Calculated properties

Ga3SbAs2 in #119 was studied in CHGNet 0.3.0 (machine-learned potential), where its cell volume per atom equals 25.7 Å^3/atom.
Within PET-OMat-S (machine-learned potential), Heusler ZnNi2Ge (at a pressure of 6 GPa) (remark: without LO-TO splitting) is found to have a highest phonon wavenumber at q = 0 (without LO–TO splitting) of 227 cm-1.
Within PBEsol, GeSc2Te4 in #119 (remark: without LO-TO splitting) is found to have a highest phonon wavenumber at q = 0 (without LO–TO splitting) of 218 cm-1.
In4P3As in #8 was studied in PBEsol, where its cell volume per atom equals 26.1 Å^3/atom.
Zr2CaSrO6 in #99 was studied in PBEsol, where its cell volume per atom equals 14.1 Å^3/atom.
Within rev-vdW-DF2, Ti2Cl3I3 in #38 is found to have an E_form of -1.46 eV/atom.
A two-dimensional structure of moly disulfide (+1% in-plane biaxial strain) was studied in LAK, where its E_vac − E_VBM equals 6.04 eV.
Ge3Sn3N8 in #6 was studied in r2SCAN, where its electron effective mass m* equals 0.16 m_e.
Within PBE+U, CsVOF3 in Pbam is found to have a cell volume per atom of 18.7 Å^3/atom. In experiments on it, the volume is 17.16 Å³/atom (150 K, diffraction).
Within PBE+rVV10L, TiW3S7Se in #156 is found to have a calculated band gap of 0.00 eV.
Ta4AlC3 in P63/mmc (+1.2% biaxial strain in the (0001) plane) was studied in PBEsol, where its density of electronic states g(E) within roughly 0.4 eV on either side of the Fermi level equals 0.293 states/eV per atom, its E_strain equals 5.616 meV per atom and its average in-plane stress (σxx + σyy)/2 (tensile > 0) equals 6.030 GPa.
silver gallium ditelluride in #122 was studied in PBEsol, where its cell volume per atom equals 30.6 Å^3/atom. Measurements on AgGaTe2 (I-42d) find a volume of 29.51 Å³/atom (diffraction).